Simulation summary

K2NaVOF5 (space group I4mm) by r²SCAN => maximum local magnetic moment 0.73 μB, volume magnetization μ_0M 0.08 T, energy gain of the FM state over the most stable alternative spin configuration 0.0 meV per magnetic atom
monoclinic antimony trisulfate (Sb2(SO4)3) (space group C2) by r2SCAN+rVV10 => mean atomic volume 14.4 Å³/atom; vs lab value: Sb2(SO4)3 (P21/c): volume = 12.96 Å³/atom (diffraction)
orthorhombic vanadium(IV) oxide (VO2) (space group Imma) by r²SCAN => mass density 4.20 g cm⁻³, atomization energy per atom 6.05 eV atom⁻¹, DOS at the Fermi level 0.226 per eV per atom; vs lab value: VO2 (P21/c): density = 4.65 g/cm³; VO2 (P21/c): cohesive energy = 5.96 eV per atom (heats of formation)
tetragonal scandium nickel borocarbide (ScNi2B2C) (space group I4/mmm) by r²SCAN => mass density 5.43 g cm⁻³, formation energy ΔE_cp relative to the most competing phases -8 meV/atom, atomization energy per atom 6.09 eV atom⁻¹, DOS at the Fermi level 0.54 per eV per atom
trigonal Ca2EuP2 (space group P-3m1) by r²SCAN => mean atomic volume 27.6 Å³/atom
IrSbS (space group Pca21) by HSE => theoretical bandgap 1.82 eV
cubic KTmPt4 (space group F-43m) by r²SCAN (remark: 4f moments left out) => magnetic moment 0.00 Bohr magnetons per atom
orthorhombic BaCaPb (space group Pnma) by HSE => theoretical bandgap 0.60 eV
α-osmium tetraphosphide (space group P21/c) by HSE => theoretical bandgap 1.27 eV; vs lab value: band gap = 0.4 eV (r, CdP4 type, powder, 300 to 500 K, thermal gap, twice the resistivity activation energy, resistivity vs temperature)
orthorhombic Li2CrO3 (space group Ama2) by r2SCAN+U => magnetic moment 0.00 Bohr magnetons per atom
monoclinic Sc2CrFeSi2 (space group P21/m), double counting: fixed, kelvin: 600 by PBEsol+DMFT at 600 K with a fixed double counting => DMFT magnetic-ion character of the band-edge states (lesser of the two edge values, 0 if there is no gap or a broad band defines it) 0.0 %
orthorhombic FeCo2Ni2Al3 (space group Fmmm) by r²SCAN => formation enthalpy -0.50 eV atom⁻¹
hexagonal zirconium pyrovanadate (ZrV2O7) (space group P63/mmc) by r2SCAN+U => formation enthalpy -2.79 eV atom⁻¹
cubic SrPb3S4 (space group Pm-3m) by r2SCAN+rVV10 => magnetic moment 0.00 Bohr magnetons per atom
Cr2SnS4 (space group Imma) by r²SCAN => formation enthalpy -0.80 eV atom⁻¹
tetragonal Mg2CrPSe (space group P4/nmm) by r2SCAN+rVV10 => formation enthalpy -0.89 eV atom⁻¹
Mn3B2 (space group P4/mbm) by GGA-PBE => magnetic moment 0.82 Bohr magnetons per atom
hexagonal magnesium boronitride (Mg3BN3) (space group P-6m2) by r²SCAN => mean atomic volume 12.4 Å³/atom; vs lab value: Mg3BN3 (P63/mmc): volume = 12.46 Å³/atom (diffraction)
CuReO4 (space group P63) by r²SCAN => magnetic moment 0.00 Bohr magnetons per atom
orthorhombic AgBiSeI2 (space group Cmcm) by r2SCAN+rVV10 => formation enthalpy -0.36 eV atom⁻¹
rhombohedral TiTaGaC (space group R3m) by r²SCAN => formation enthalpy -0.75 eV atom⁻¹
Hg2P2Se6 (space group C2/c) by HSE => theoretical bandgap 1.93 eV
monoclinic CsMoTc2As3 (space group P21/m) by HSE => theoretical min. direct gap 0.50 eV
rhombohedral CaCdO2 (space group R-3m) by r2SCANh => mean atomic volume 13.3 Å³/atom